Computed values

Q: What does PBEsol give for scheelite-type barium tungstate (I4₁/a, #88) (remark: the highest polar mode's)?
A: The TO phonon at Γ is 800 cm⁻¹.

Task: estimate the r²SCAN+D4 result for CaTi2O4-type magnesium chromite.
Answer: elastic constant C33 393 GPa, elastic constant C44 134 GPa and elastic constant C66 135 GPa

Measurements on NaAl11O17 (P63/mmc) find a C33 of 245 GPa (beta alumina, single crystal, inelastic neutron scattering), a C44 of 45 GPa (beta alumina, single crystal, optical interferometry) and a C66 of 108 GPa (beta alumina, single crystal, optical interferometry).
Task: estimate the AM05 result for sodium beta-alumina (NaAl₁₁O₁₇) (P6₃/mmc, #194).
Answer: elastic constant C33 259 GPa, elastic constant C44 40.4 GPa and elastic constant C66 97.7 GPa

Task: estimate the rVV10 result for InSb₂Se₄Br (C2/m, #12).
Answer: energy of formation -0.40 eV/atom

Q: What does BLYP give for BaMn2Sb2 (I4/mmm)?
A: The volume is 29.2 Å³/atom.

In experiments on Rb2S (Fm-3m), the volume is 37.31 Å³/atom (diffraction).
Q: What does MS2 give for antifluorite rubidium sulfide (Fm-3m, #225)?
A: The volume is 38.2 Å³/atom.

Q: What does LC-ωPBE give for YNiSb (F-43m, #216) (on the r2SCAN structure)?
A: The computed band gap is 4.01 eV.

In the lab, Sc5Pb3 (P63/mcm) shows a = 8.467, c = 6.158 Å (diffraction).
Task: estimate the r²SCAN+D3 result for Sc₅Pb₃ (P6₃/mcm, #193).
Answer: lattice constant a 8.462 Å and lattice constant c 6.136 Å

As measured, Co (P63/mmc) has a longitudinal speed of sound of 5798 m/s (hcp, polycrystal), a transverse speed of sound of 3.1 km/s (293 K) and a Debye temperature of 445 K (calorimetric, low-temperature limit).
Q: What does BLYP give for hcp Co (P63/mmc)?
A: The longitudinal speed of sound is 5.92 km/s, the transverse speed of sound is 3.16 km/s and the Debye temperature is 466 K.

Q: What does B3LYP give for γ-Ge3N4 (Fd-3m) (on the r2SCAN structure)?
A: The computed least direct gap is 3.91 eV.

Task: estimate the rVV10 result for silver tantalate (AgTaO₃) (R3c, #161).
Answer: energy of formation -2.18 eV/atom

Measurements on MnSO4 (Cmcm) find an ordered moment of 4.8 μB (for Mn, 4.2 K, neutron powder diffraction).
Q: What does optB86b-vdW give for α-manganese(II) sulfate?
A: The spin moment of Mn is 4.11 μB.

Measurements on TaAl3 (I4/mmm) find a cohesive energy of 4.79 eV per atom (DO22, derived from heat of formation).
Task: estimate the RPA result for D022 tantalum trialuminide (on the r2SCAN structure).
Answer: cohesive energy 4.79 eV per atom

In experiments on LaCuOS (P4/nmm), the optical gap is 3.1 eV (reflectivity).
Q: What does PBEsol-1/2 give for lanthanum copper oxysulfide (LaCuOS) (P4/nmm, #129) (on the r2SCAN structure)?
A: The computed least direct gap is 2.76 eV.

When Cu3SbSe4 (I-42m) is measured, the volume is 22.59 Å³/atom (diffraction).
Q: What does BLYP give for famatinite-type Cu₃SbSe₄?
A: The volume is 25.1 Å³/atom.

As measured, Sr3Ti2O7 (I4/mmm) has an optical gap of 3.22 eV (taken as an indirect gap, at an unstated temperature, by photocurrent spectroscopy).
Q: What does PBEsol-1/2 give for Ruddlesden–Popper Sr₃Ti₂O₇ (I4/mmm, #139) (on the r2SCAN structure)?
A: The computed band gap is 3.45 eV.

In experiments on ScRh3 (Pm-3m), the volume is 14.93 Å³/atom (diffraction).
Q: What does rVV10 give for ScRh₃ (Pm-3m, #221)?
A: The volume is 15.5 Å³/atom.

Q: What does B3LYP give for BaFeF₄ (Cmc2₁, #36)?
A: The computed band gap is 4.10 eV.

Experimentally, CoP2 (P21/c) has a = 5.55, b = 5.54, c = 5.61 Å (powder, on the paper's own axes).
Q: What does revPBE+D3 give for cobalt diphosphide (CoP₂) (P2₁/c, #14)?
A: The lattice constant a is 5.440 Å, the lattice constant b is 5.458 Å, the lattice constant c is 5.522 Å and the cell angle β is 114.92 degrees.

Q: What does HSE06 give for α-potassium hydrogen difluoride?
A: The highest phonon at Γ with LO-TO splitting is 1711 cm⁻¹.

Task: estimate the r²SCANh result for BaSm₂Ti₄O₁₂ (Pm, #6) (remark: 4f levels left out).
Answer: computed least direct gap 3.54 eV

Q: What does r2SCAN give for CaSnSiO₅ (C2/c, #15)?
A: The energy of formation is -2.75 eV/atom.

Task: estimate the r2SCAN result for aluminum tungstate (Al₂W₃O₁₂) (Pbcn, #60).
Answer: lattice constant a 12.609 Å and lattice constant b 9.077 Å

Q: What does r²SCAN+D4 give for Sr₂(VO)₃(SeO₃)₅ (Pnma, #62)?
A: The energy of formation is -1.87 eV/atom.

Experimentally, RbCl (Fm-3m) has a bulk modulus of 18.7 GPa (4.2 K).
Q: What does HSEsol give for rock-salt RbCl (Fm-3m)?
A: The bulk modulus is 17 GPa.

Experimentally, Sb2Te3 (R-3m) has a = 4.25, c = 30.3 Å (tetradymite, 298 K).
Task: estimate the MS2 result for rhombohedral Sb2Te3 (R-3m).
Answer: lattice constant a 4.265 Å and lattice constant c 31.461 Å

Experiment gives BaTi4O9 (Pmmn) a static permittivity of 38.6 (microwave, commercial dielectric resonator ceramic).
Q: What does revPBE+D3 give for BaTi4O9 (Pmmn)?
A: The static permittivity is 55.6.

Task: estimate the revPBE+D3 result for green phase BaTm₂CuO₅.
Answer: energy of formation -2.73 eV/atom

As measured, Be2B (Fm-3m) has a bulk modulus of 152 GPa (ceramic, contains BeO and BeB2 impurities, some porosity).
Q: What does RPBE give for antifluorite Be2B (Fm-3m)?
A: The bulk modulus is 142 GPa.

In experiments on Mg3Cd (P63/mmc), the Debye temperature is 290 K (measured at about half the Debye temperature).
Q: What does PBE0 give for Mg3Cd (P63/mmc)?
A: The Debye temperature is 303 K.

Q: What does r²SCANh give for layered perovskite lanthanum dititanate (P2₁, #4)?
A: The energy of formation is -3.68 eV/atom.

Q: What does MS2 give for Pt (Fm-3m)?
A: The spin moment of Pt is 0.00 μB.